[OFR2] NiSeS in #166, 2D sheet, number of layers: 1: computed VBM–CBM gap = 0.00 eV
[DFT-HSE06] NaLiTiF6 in P312: computed VBM–CBM gap = 7.08 eV
[DFT-HSE06] Sr2HfTe4 in #55, (010) slab, film thickness 13.1 Å: computed VBM–CBM gap = 1.45 eV
[DFT-PBEsol] Fe6Pt5Ni in #71: computed VBM–CBM gap = 0.00 eV
[DFT-HSE06] TiRhAs in #216, (110) slab, film thickness 8.2 Å: computed VBM–CBM gap = 0.63 eV
[DFT-HSE06] V12Mo2SiGe in #202: computed VBM–CBM gap = 0.00 eV
[DFT-HSE06] Mg4MnSTe4 in #82, (100) slab, film thickness 19.7 Å: computed VBM–CBM gap = 1.85 eV
[DFT-HSE06] orthorhombic SrSnO3 in #62, (001) slab, film thickness 8.6 Å: computed VBM–CBM gap = 2.85 eV [expt.: bulk SrSnO3 (Pnma): band gap 3.9 eV (powder, 295 K, UV-Vis-NIR reflectance)]
[DFT-HSE06] AgAl in C2/m, (100) surface, 12.2 Å film: computed VBM–CBM gap = 0.00 eV
[DFT-HSE06] BaSrScBiO6 in #146: computed VBM–CBM gap = 3.54 eV
[DFT-HSE06] In3Al2AsSb4 in #5, (100) slab, film thickness 19.8 Å: computed VBM–CBM gap = 1.26 eV
[PBEsol+DMFT] NiOsAl4B4 in #83: computed VBM–CBM gap = 0.00 eV
[DFT-PBEsol] PdAuIn2, (110) film, about 12 Å thick: computed VBM–CBM gap = 0.00 eV
[DFT-HSE06] Sn2Te5 in #12, (100) slab, film thickness 5.8 Å: computed VBM–CBM gap = 1.57 eV
[rev-vdW-DF2] Sc6Ag5Sn in Immm, (001) surface, 14.4 Å film: computed VBM–CBM gap = 0.00 eV
[DFT (LDA)] rock-salt InSe in Fm-3m, (001) surface, 8.7 Å film: computed VBM–CBM gap = 0.00 eV [expt.: bulk InSe (phase not stated): band gap 1.3 eV (298 K, direct, bulk)]